{"compound": "LaInZnSe3", "space_group": "P21/m", "method": "r²SCAN", "mean electron effective mass [m_e]": 0.30}
{"compound": "Cd4AsSe2I(100)", "space_group": "I-42m", "system": "15.6 Å film", "method": "HSE06", "electron affinity [eV]": 3.75}
{"compound": "Cd3Hg2S4Se", "space_group": "I-4m2", "method": "HSE06", "lattice constant a [Å]": 4.211, "lattice constant c [Å]": 29.71, "density [g/cm³]": 5.960, "mean distance to the nearest neighbour [Å]": 2.567, "shortest distance between two atoms [Å]": 2.554}
{"compound": "GaB4As5(100)", "space_group": "Imm2", "system": "6.9 Å film", "method": "LAK", "remark": "doubtful: it includes the strain energy of another functional's geometry", "surface energy [J/m2]": 1.09}
{"compound": "Y6Pt13Ga4", "space_group": "Im-3m", "system": "Ir substituting for Pt (6-fold site), 1 in 26", "method": "HSE06", "substitution energy [eV]": 0.69}
{"compound": "AcOH(110)", "space_group": "F-43m", "system": "10.3 Å film", "method": "PBEsol", "electron affinity [eV]": 0.94}
{"compound": "β-cobalt(110)", "system": "11.0 Å film", "method": "LDA", "remark": "doubtful: it includes the strain energy of another functional's geometry", "surface energy [J/m2]": 3.14, "lab value": "Co (Fm-3m): mean surface energy 2.282 J/m² (high temperature, near melting point)"}
{"compound": "AuBiO2(110)", "space_group": "P21/m", "system": "9.2 Å film", "method": "HISS", "electron affinity [eV]": 4.00}
{"compound": "CdZn7Te8", "space_group": "Cm", "system": "Al substituting for Zn (site 6 of 7), 1 in 21", "method": "r²SCAN", "lattice constant a [Å]": 7.596, "lattice constant b [Å]": 4.379, "lattice constant c [Å]": 28.60, "mean distance from the doped site to its 4 nearest neighbours [Å]": 2.692, "change in volume per atom [%]": 0.906}
{"compound": "CaMnSb2", "space_group": "P4/nmm", "system": "(100) surface, 6.4 Å film", "method": "PBEsol+DMFT", "remark": "not the ground state", "largest lasting moment of a d shell in the paramagnet [μB]": 2.923, "largest instantaneous moment of a d shell [μB]": 3.213}
{"compound": "Ni5Cu(11-20)", "space_group": "P-6m2", "system": "6.1 Å film", "method": "r²SCAN", "density of states within about 0.2 eV of the Fermi level [states/eV per atom]": 1.053, "spin polarisation near the Fermi level [%]": -76.52, "largest spin moment on one atom [μB]": 0.907}
{"compound": "AuAgSb", "space_group": "F-43m", "system": "neutral Sb antisite on the Au site, 24-atom cell, from the pure elements", "method": "mBEEF", "remark": "doubtful: it includes the strain energy of another functional's geometry", "formation energy [eV]": 1.12}
{"compound": "B6C", "space_group": "R-3m", "system": "As substituting for C, 1 in 8", "method": "HSE06", "density of states within about 0.4 eV of the Fermi level [states/eV per atom]": 0.114}
{"compound": "InAl4N2P3", "space_group": "R3m", "system": "(11-20) surface, 3.6 Å film", "method": "SevenNet-l3i5 (machine-learned potential)", "surface energy [J/m2]": 0.47}
{"compound": "ordered Sn0.4375Ge0.5625", "space_group": "P3m1", "method": "LC-ωPBE", "computed widest gap near the Fermi level [eV]": 0.299, "computed gap between filled and empty levels [eV]": 0.299}
{"compound": "RhPdAs(10-10)", "space_group": "P-62m", "system": "11.1 Å film", "method": "r²SCAN", "density of states within about 0.2 eV of the Fermi level [states/eV per atom]": 0.380}
{"compound": "ordered In0.5Ga0.5N", "space_group": "Pc", "system": "As substitutional on N (site 3 of 4), 1 in 16", "method": "HSE06", "remark": "doubtful: the cell isn't fully relaxed", "computed widest gap near the Fermi level [eV]": 1.056, "computed gap between filled and empty levels [eV]": 1.056, "lab value": "In0.5Ga0.5N (alloy, wurtzite, P63mc): band gap 1.75 eV (film, 295 K, optical absorption)"}
{"compound": "SrScCuSeTe2(110)", "space_group": "Cmcm", "system": "7.9 Å film", "method": "PBEsol", "surface energy [J/m2]": 0.54}
{"compound": "Ti6AlPb", "space_group": "P-3m1", "method": "optB88-vdW", "remark": "doubtful: it includes the strain energy of another functional's geometry", "formation energy [eV/atom]": -0.13}
{"compound": "Sr2PtH6", "space_group": "Cmce", "system": "(110) surface, 7.7 Å film", "method": "vdW-DF-cx", "remark": "doubtful: it includes the strain energy of another functional's geometry", "surface energy [J/m2]": 0.82}
{"compound": "LaPdGa", "space_group": "P-62m", "system": "(10-10) surface, 12.4 Å film", "method": "r2SCAN+rVV10+SOC", "remark": "doubtful: it includes the strain energy of another functional's geometry", "surface energy [J/m2]": 1.33}
{"compound": "PdNiGeSi", "space_group": "Pmc21", "method": "r²SCAN", "lattice constant a [Å]": 3.412, "lattice constant b [Å]": 5.968, "lattice constant c [Å]": 5.499, "density [g/cm³]": 7.884, "mean distance to the nearest neighbour [Å]": 2.363, "shortest distance between two atoms [Å]": 2.317}
{"compound": "Sc3CoAl3Sn2", "space_group": "P31m", "system": "neutral Al monovacancy, 27-atom cell", "method": "r²SCAN", "density of states within about 0.4 eV of the Fermi level [states/eV per atom]": 0.384}
{"compound": "FrZnBi(11-20)", "space_group": "P-6m2", "system": "9.4 Å film", "method": "r²SCAN", "mean distance to the nearest neighbour [Å]": 3.021, "distance between the film's outermost nuclei [Å]": 7.751, "shortest distance between two atoms [Å]": 2.570}
{"compound": "SrY3Zn4", "space_group": "P4/mmm", "system": "Ba substitutional on Sr, 1 in 4", "method": "r²SCAN", "density of states within about 0.4 eV of the Fermi level [states/eV per atom]": 0.718}
{"compound": "CsCl-type iron monosilicide", "system": "Ta substitutional on Fe, 1 in 16", "method": "optB88-vdW", "density of states within about 0.4 eV of the Fermi level [states/eV per atom]": 0.443}
{"compound": "InSiTe3", "space_group": "P-31m", "system": "Re substituting for Si, 16.7% Re", "method": "rVV10", "remark": "doubtful: the moment doesn't fit the electron count, so bands are partly filled on this k-mesh", "net spin moment of the cell [μB]": 0.514, "largest spin moment on one atom [μB]": 0.229}
{"compound": "VNi14Ge", "space_group": "P4/mmm", "system": "neutral Ge antisite on the Ni site (site 4 of 5), 32-atom cell, from the pure elements", "method": "r²SCAN", "remark": "doubtful", "formation energy [eV]": 0.35}
{"compound": "CsI2Br", "space_group": "Pnma", "system": "neutral Br vacancy, 32-atom cell", "method": "v2-sregTM", "net spin moment of the cell [μB]": 1.001, "largest spin moment on one atom [μB]": 0.343}
{"compound": "La3NdTe4Cl4", "space_group": "I4mm", "method": "PBEsol", "largest spin moment on one atom [μB]": 3.028, "energy of mixing from NdTeCl and LaTeCl in the P4/nmm structure [meV/atom]": -0.490}
{"compound": "HfZrTaSe6", "space_group": "P3m1", "system": "Bi substitutional on Ta, 1 in 4", "method": "r2SCAN+D3(BJ)", "density of states within about 0.4 eV of the Fermi level [states/eV per atom]": 0.204}
{"compound": "WTiMo2S8", "space_group": "Pmm2", "system": "neutral S monovacancy (next to 2 Mo and 1 W), 24-atom cell", "method": "r2SCAN+D3(BJ)", "mean outward shift of the defect site's first shell of neighbours [Å]": -0.023, "largest shift of a host atom [Å]": 0.038}